Calculated properties

NbO4Rb3 in Pnma | HSE06 | cell volume per atom 22.3 Å³/atom
GaLaTe2 in Cmcm | r²SCAN+rVV10 | cell volume per atom 32.8 Å³/atom
Fe5Ni4 in I4/mmm | r2SCAN | cell volume per atom 11.2 Å³/atom
AgMgGaTe3 in Cc | HSE06 | cell volume per atom 31.9 Å³/atom
Ag2GeHgSe4 in I-42m | r²SCAN+rVV10 | cell volume per atom 26.2 Å³/atom
Fe4CoAl2 in I4/mmm | r2SCAN | cell volume per atom 11.9 Å³/atom
Ta3Te2 in I4/mmm | r²SCAN+rVV10 | cell volume per atom 22.3 Å³/atom
Nb2Ru3Zn in P-3m1 | r2SCAN | cell volume per atom 14.9 Å³/atom
Sc7Si2Te2 in Imm2 | r2SCAN | cell volume per atom 22.2 Å³/atom
Y5HfN4 in C2/m | r2SCAN | cell volume per atom 17.3 Å³/atom
tetracalcium trialuminate in I-43m | r2SCAN | cell volume per atom 14.8 Å³/atom; vs lab value: volume 15.12 Å³/atom (diffraction)
ZnIn5S8 in F-43m | r2SCAN | cell volume per atom 22.7 Å³/atom
BNd2Pd4Rh2 in P4/mmm | r2SCAN | cell volume per atom 16.7 Å³/atom
GeN3Ti4 in P63/mmc | r2SCAN | cell volume per atom 11.1 Å³/atom
NdNi2Si2 in I4/mmm | r²SCAN+rVV10 | cell volume per atom 15.5 Å³/atom; vs lab value: volume 15.47 Å³/atom (diffraction)
NSi3Ta5 in P63/mcm | r2SCAN | cell volume per atom 14.3 Å³/atom
SrBi2O6 in P-31m | r²SCAN+rVV10 | cell volume per atom 15.8 Å³/atom; vs lab value: volume 15.77 Å³/atom (diffraction)
Rh2Sn3 in P63/mmc | r2SCAN | cell volume per atom 20.5 Å³/atom
C2NbZr in R-3m | PBEsol | cell volume per atom 11.8 Å³/atom
rock-salt lead telluride in Fm-3m | r²SCAN+rVV10 | cell volume per atom 34.2 Å³/atom; vs lab value: volume 33.60 Å³/atom (diffraction)
Tb3Mn2Co7 in R-3m | r2SCAN | cell volume per atom 15.1 Å³/atom
MoRe5Ti4 in P4/mmm | r2SCAN | cell volume per atom 15.0 Å³/atom
AlGaSe3 in Cc | r2SCAN | cell volume per atom 25.2 Å³/atom
β-bismuth niobate | r2SCAN | cell volume per atom 13.8 Å³/atom; vs lab value: volume 13.55 Å³/atom (diffraction)